Computed values

LAK run on Ga₃PAs₂ (space group I4̄m2, no. 119) finished: average volume per atom = 22.9 Å³ per atom
PBE run on ordered Ba₀.₂₅Sr₀.₂₅Ca₀.₅TiO₃ (space group I4/mmm, no. 139), +3% biaxial strain in the (001) plane (remark: doubtful) finished: hole effective mass (harmonic mean over directions) = 1.260 m_0, strain-induced change in total energy = 21.76 meV per atom
MACE-MPA-0+D3(BJ) (machine-learned potential) run on gold gallium chloride (AuGaCl₄) (space group C2/m, no. 12) finished: formation energy = -0.80 eV atom⁻¹
r²SCAN run on MoAl₅ intermetallic (space group P6₃22, no. 182), +1% uniaxial strain along [0001] finished: D(E) averaged from about 0.4 eV below to about 0.4 eV above EF = 0.185 states/eV per atom, strain-induced change in total energy = 1.321 meV per atom, axial stress under uniaxial loading (tensile positive) = 2.707 GPa
PBE run on willemite-II Si3N4 (space group I-43d), +3% biaxial strain in the (111) plane finished: strain-induced change in total energy = 31.09 meV per atom, average in-plane stress (tensile positive) = 16.27 GPa
r²SCAN run on SnSi₄C (space group P3m1, no. 156), +1.6% biaxial strain in the (0001) plane, other dimensions held finished: D(E) averaged from about 0.2 eV below to about 0.2 eV above EF = 0.141 states/eV per atom, strain-induced change in total energy = 5.032 meV per atom, average in-plane stress (tensile positive) = 2.786 GPa
LDA run on titanium molybdenum nitride (TiMoN₂) (space group P3̄m1, no. 164) (remark: doubtful) finished: D(E) averaged from about 0.2 eV below to about 0.2 eV above EF = 0.262 states/eV per atom
MACE-MPA-0 (machine-learned potential) run on Zn2NCl (space group P-4m2) finished: lowest q = 0 optical phonon frequency ν_opt (minus sign if imaginary) = -102.3 cm-1
HSE06@PBE run on ZnSnO3 (space group R32) finished: calculated band gap = 3.00 eV; vs experiment: ZnSnO3 (R-3): band gap = 3.7 eV (powder, optical absorption)
PBEsol run on lead palladium fluoride (PbPdF₄) (space group I4/mcm, no. 140) (remark: doubtful) finished: hole effective mass (harmonic mean over directions) = 3.944 m_0
PBE run on silicon(IV) oxide (space group Pna2₁, no. 33), +3% biaxial strain in the (001) plane finished: maximum first-shell bond length around silicon = 1.628 Å, strain perpendicular to the (001) plane = -0.217 %
PBE run on tantalum titanium carbide (Ta₃TiC₄) (space group Pmmm, no. 47), +3% uniaxial strain along [010] finished: average volume per atom = 11.2 Å³ per atom